First-principles data

We ran LDA (VWN) on a two-dimensional crystal of ZrTe₂ in No. 164 (3 layers thick) and found that its calculated E_gap is 0.0 eV. We ran r2SCAN on HfTiSi₄(110) in No. 22 (slab thickness = 4.2 Å) (remark: doubtful: it includes the strain energy of another functional's geometry) and found that its surface formation energy is 1.9 J/m². We ran PBEsol on Zr substituting for Hf in TiHfCN in R3m (1 in 7) and found that its density of electronic states g(E) within roughly 0.4 eV on either side of the Fermi level is 0.289 states/eV per atom. We ran LDA on CuZnAsBr in R3m and found that its density of electronic states g(E) within roughly 0.2 eV on either side of the Fermi level is 0.249 states/eV per atom and its Fermi-surface average of v_F is 6.745 10⁵ m/s. When ZrTa₂C₃(001) in No. 71 (slab thickness = 4.8 Å) is calculated with AM05 (remark: doubtful: it includes the strain energy of another functional's geometry), the surface formation energy is 4.2 J/m². We ran PBEsol on the point defect Ge_As (6-fold site) in TaAs₂ in No. 12 (4.17% Ge-doped) and found that its unit-cell edge length a is 9.330 Å, its length of lattice vector b is 3.366 Å, its c-axis lattice parameter is 7.768 Å, its average bond length at the dopant site (6 nearest neighbors) is 2.673 Å and its volume change per atom is -0.043 %. We ran PBE on the point defect Fe_Zn (site 2 of 4) in MgZnO₂ in No. 8 (12.5% Fe-doped) (remark: doubtful: the moment doesn't fit the electron count, so bands are partly filled on this k-mesh) and found that its cell spin magnetic moment is 4.146 μ_B and its maximum spin magnetic moment on a single atom is 3.558 μ_B. We ran PBEsol on SnAu₂Ag₄In₅ in No. 8 and found that its ΔE_f is 0.0 eV/atom. When BiSb3SeSTe4 in Cm is calculated with SevenNet-l3i5+D3(BJ) (machine-learned potential), the atomic volume is 30 Å^3/atom. We ran LDA on HfTaSe₄ in No. 164 and found that its density of electronic states g(E) within roughly 0.4 eV on either side of the Fermi level is 0.363 states/eV per atom. When a neutral Hf vacancy (3-fold site) in Hf2SSeTe2 in P3m1 (24-atom cell) is calculated with rev-vdW-DF2, the density of electronic states g(E) within roughly 0.4 eV on either side of the Fermi level is 0.237 states/eV per atom. When GaAl₂Sb₂As in No. 44 is calculated with HSE06@PBE, the calculated min. direct gap is 1.219 eV. We ran PBEsol on Si₆Ge₅Sn in No. 156 and found that its unit-cell edge length a is 3.971 Å and its c-axis lattice parameter is 19.55 Å. When HfZrO4 in P21/m is calculated with PBEsol, the minimum atomic pair distance r_min is 2.068 Å. We ran PBEsol on scheelite-type PbWO₄(001) (slab thickness = 9.0 Å) and found that its calculated min. direct gap is 3.228 eV. Measurements on bulk PbWO4 (I41/a) find an optical gap of 4.2 eV (room-temperature reflectance maximum). When TiNiSi₂ in No. 31 is calculated with PBEsol, the ΔE_f is -0.6 eV/atom. We ran MACE-MPA-0+D3(BJ) (machine-learned potential) on Fe substituting for Ga (site 2 of 3) in In2Ga3PAs4 in Cm (1 in 9) and found that its substitution energy E_sub is 1.4 eV. When the point defect S_Se (site 1 of 3) in Hf₂Se₃Te in No. 156 (substitution level 1/12) is calculated with PBE+D3(BJ), the substitution energy E_sub is -0.4 eV. We ran PBEsol on AgBiS(010) in No. 62 (slab thickness = 8.8 Å) and found that its E_vac − E_F is 4.5 eV. We ran PBE on Ge-III(001) (H-terminated 8.8 Å slab) (remark: doubtful: it includes the strain energy of another functional's geometry) and found that its γ (relative to bulk and molecular H₂) is 0.519 J/m². We ran HSE06@PBE on a sheet of Ga2TeSe in R3m (4 layers) and found that its calculated min. direct gap is 0.935 eV. In the lab, GaTe0.5Se0.5 (alloy, monoclinic, C2/m) shows a band gap of 1.8 eV (nanostructure, photoluminescence). When Mn₃AlC in No. 221 is calculated with r2SCAN, the density of electronic states g(E) within roughly 0.4 eV on either side of the Fermi level is 0.526 states/eV per atom, the spin polarisation of the electronic states near the Fermi level is -36.72 % and the maximum spin magnetic moment on a single atom is 3.244 μ_B. Measurements on Mn3AlC (Pm-3m) find an ordered moment of 1.25 μB (perovskite type, for Mn). When NbVO₅(010) in No. 8 (slab thickness = 9.2 Å) is calculated with r2SCAN, the mean nearest-neighbour distance is 1.735 Å, the geometric slab thickness excluding atomic radii is 8.478 Å and the minimum atomic pair distance r_min is 1.582 Å. When AlBP₂ in No. 156 is calculated with HSE06@PBE, the calculated maximum bandgap in the neighbourhood of the Fermi energy is 1.347 eV and the calculated HOMO-LUMO energy gap ΔE_HL is 1.347 eV. We ran SCAN on the point defect In_Cd in H₂CdO₂ in No. 164 (+1% biaxial strain in the (0001) plane (indexed on the ordered cell), 1 in 6) (remark: doubtful: it includes the strain energy of another functional's geometry) and found that its substitution energy E_sub is 0.1 eV. We ran r2SCAN on defect chalcopyrite ZnGa₂Te₄ and found that its calculated maximum bandgap in the neighbourhood of the Fermi energy is 1.408 eV and its calculated HOMO-LUMO energy gap ΔE_HL is 1.408 eV. As measured, ZnGa2Te4 (I-4) has a band gap of 1.35 eV (defect chalcopyrite, 298 K, structure assignment uncertain). When the point defect Sn_Al (site 2 of 2) in InGaAl₂O₆ in No. 146 (substitution level 1/8) is calculated with PBE, the substitution energy E_sub is 5.3 eV. We ran rigid-ion Morse (force field) on SrTiO3 in Amm2 (remark: doubtful) and found that its atomic volume is 12 Å^3/atom. In experiments on SrTiO3 (Pm-3m), the volume is 11.85 Å³/atom (diffraction). When HfSiO₄(010) in No. 65 (slab thickness = 6.5 Å) is calculated with HSE06@PBE, the ionization potential is 8.6 eV. We ran PBEsol on zinc-blende HfC in F-43m and found that its G_VRH is 20.83 GPa, its VRH Young's modulus is 59.99 GPa, its C11 is 171.4 GPa, its C12 is 164.2 GPa and its C44 is 53.33 GPa. Measurements on HfC (Fm-3m) find a shear modulus of 186 GPa (average shear modulus) and a Young's modulus of 428 GPa (nanoindentation). When SrNi₂As₂ in No. 139 is calculated with PBEsol, the density of electronic states g(E) within roughly 0.2 eV on either side of the Fermi level is 0.539 states/eV per atom. When the point defect Cu_Hg (next to 1 S and 3 Te) in Hg₂STe in No. 160 (substitution level 1/14) is calculated with PBEsol, the density of electronic states g(E) within roughly 0.4 eV on either side of the Fermi level is 0.158 states/eV per atom.